{"compound": "Hg5ZnTe6", "space_group": "P31m", "method": "PET-OMAD-S (machine-learned potential)", "remark": "without LO-TO splitting", "highest zone-center phonon [cm⁻¹]": 171}
{"compound": "InCaRbP2", "space_group": "P-4m2", "system": "+2.4% biaxial strain in the (001) plane", "method": "MACE-MPA-0 (machine-learned potential)", "remark": "without LO-TO splitting", "highest zone-center phonon [cm⁻¹]": 263}
{"compound": "Cd2SrAs2", "space_group": "P-3m1", "method": "PBE+D3", "remark": "without LO-TO splitting", "highest zone-center phonon [cm⁻¹]": 166}
{"compound": "alpha-cristobalite SiO2", "space_group": "P41212", "measured": "highest zone-centre phonon = 1196 cm⁻¹ (powder, infrared spectroscopy)", "method": "PBE", "remark": "without LO-TO splitting", "highest zone-center phonon [cm⁻¹]": 1173}
{"compound": "InScYN3", "space_group": "P3m1", "system": "+1.6% biaxial strain in the (10-10) plane", "method": "PBEsol", "remark": "without LO-TO splitting", "highest zone-center phonon [cm⁻¹]": 574}
{"compound": "NiTi2ZrSi4", "space_group": "Pm", "method": "PET-OMat-S (machine-learned potential)", "remark": "without LO-TO splitting", "highest zone-center phonon [cm⁻¹]": 414}
{"compound": "Na6SbBi", "space_group": "P-6m2", "system": "+2% uniaxial strain along [0001]", "method": "PBEsol", "remark": "without LO-TO splitting", "highest zone-center phonon [cm⁻¹]": 189}
{"compound": "NbTiSi2", "space_group": "Pmmm", "method": "PBE", "remark": "without LO-TO splitting", "highest zone-center phonon [cm⁻¹]": 389}
{"compound": "β-GaN", "measured": "highest zone-centre phonon = 552 cm⁻¹", "method": "PET-OMat-S (machine-learned potential)", "remark": "without LO-TO splitting", "highest zone-center phonon [cm⁻¹]": 513}
{"compound": "anatase TiO2", "space_group": "I41/amd", "system": "+1% uniaxial strain along [110]", "measured": "unstrained TiO2 (anatase, I41/amd): highest zone-centre phonon = 639 cm⁻¹ (powder, Raman)", "method": "GFN1-xTB (tight binding)", "remark": "without LO-TO splitting", "highest zone-center phonon [cm⁻¹]": 533}
{"compound": "Au2Ag", "space_group": "Immm", "system": "-4.5% biaxial strain in the (001) plane, other dimensions held", "method": "LDA", "remark": "without LO-TO splitting", "highest zone-center phonon [cm⁻¹]": 202}
{"compound": "Pd5PtFeMn", "space_group": "Pmmm", "method": "MACE-MPA-0 (machine-learned potential)", "remark": "without LO-TO splitting", "highest zone-center phonon [cm⁻¹]": 206}
{"compound": "Ge2SnTiO6", "space_group": "P4/mmm", "method": "PBE", "remark": "without LO-TO splitting", "highest zone-center phonon [cm⁻¹]": 817}
{"compound": "ZrN", "space_group": "P63/mmc", "method": "PBEsol", "remark": "without LO-TO splitting", "highest zone-center phonon [cm⁻¹]": 640}
{"compound": "ZnHgS2", "space_group": "P3m1", "method": "PBEsol", "remark": "without LO-TO splitting", "highest zone-center phonon [cm⁻¹]": 326}
{"compound": "GeSi3", "space_group": "P3m1", "system": "at 2 GPa", "measured": "Si0.75Ge0.25 (diamond-type random alloy, Fd-3m): highest zone-centre phonon = 502 cm⁻¹ (film, 300 K, Raman scattering)", "method": "PBE", "remark": "without LO-TO splitting", "highest zone-center phonon [cm⁻¹]": 496}
{"compound": "3C-SiC", "system": "-1% uniaxial strain along [001]", "measured": "unstrained SiC (3C (zinc blende), F-43m): highest zone-centre phonon = 797.5 cm⁻¹ (292 K, FTIR reflectance)", "method": "Tersoff (force field)", "remark": "without LO-TO splitting", "highest zone-center phonon [cm⁻¹]": 1010}
{"compound": "BiSbTe3", "space_group": "Cc", "measured": "BiSbTe3 (alloy, R-3m): highest zone-centre phonon = 155.5 cm⁻¹ (Raman)", "method": "SevenNet-l3i5 (machine-learned potential)", "remark": "without LO-TO splitting", "highest zone-center phonon [cm⁻¹]": 140}
{"compound": "CaLaAlO4", "space_group": "I4mm", "method": "SevenNet-l3i5 (machine-learned potential)", "remark": "without LO-TO splitting", "highest zone-center phonon [cm⁻¹]": 677}
{"compound": "NaCl-type InTe", "system": "+0.5% biaxial strain in the (001) plane", "method": "r2SCAN", "remark": "without LO-TO splitting", "highest zone-center phonon [cm⁻¹]": 89}
{"compound": "SnGe", "space_group": "P63mc", "system": "+2.4% uniaxial strain along [0001], other dimensions held", "method": "MACE-MPA-0 (machine-learned potential)", "remark": "without LO-TO splitting", "highest zone-center phonon [cm⁻¹]": 186}
{"compound": "zinc-blende HfC", "system": "+2.4% uniaxial strain along [111], other dimensions held", "method": "rev-vdW-DF2", "remark": "without LO-TO splitting", "highest zone-center phonon [cm⁻¹]": 538}
{"compound": "beta-Si3N4", "measured": "highest zone-centre phonon = 1047 cm⁻¹ (Raman)", "method": "PBEsol", "remark": "without LO-TO splitting", "highest zone-center phonon [cm⁻¹]": 1040}
{"compound": "Ta2ScLaO8", "space_group": "Cm", "method": "MACE-MPA-0 (machine-learned potential)", "remark": "without LO-TO splitting", "highest zone-center phonon [cm⁻¹]": 876}
{"compound": "Sn2BaP2", "space_group": "I4/mmm", "method": "PET-MAD-S 1.6 (machine-learned potential)", "remark": "without LO-TO splitting", "highest zone-center phonon [cm⁻¹]": 185}
{"compound": "ScGa2AlO6", "space_group": "R3", "method": "MACE-MPA-0 (machine-learned potential)", "remark": "without LO-TO splitting", "highest zone-center phonon [cm⁻¹]": 656}
{"compound": "Nb3HfO8", "space_group": "Immm", "method": "MACE-MPA-0 (machine-learned potential)", "remark": "without LO-TO splitting", "highest zone-center phonon [cm⁻¹]": 567}
{"compound": "BaSrZr2O6", "space_group": "I-42m", "method": "rigid-ion Morse (force field)", "remark": "without LO-TO splitting", "highest zone-center phonon [cm⁻¹]": 943}
{"compound": "Sn3Se2Te", "space_group": "P-3m1", "system": "+1.5% biaxial strain in the (0001) plane", "method": "PBEsol", "remark": "without LO-TO splitting", "highest zone-center phonon [cm⁻¹]": 149}
{"compound": "Ge3Si", "space_group": "P3m1", "system": "-0.75% biaxial strain in the (0001) plane", "method": "r2SCAN", "remark": "without LO-TO splitting", "highest zone-center phonon [cm⁻¹]": 409}
{"compound": "NiIr3GeSi3", "space_group": "Pm", "method": "SevenNet-l3i5 (machine-learned potential)", "remark": "without LO-TO splitting", "highest zone-center phonon [cm⁻¹]": 392}
{"compound": "In2SrSi2", "space_group": "P4mm", "method": "PET-OMat-S (machine-learned potential)", "remark": "without LO-TO splitting", "highest zone-center phonon [cm⁻¹]": 284}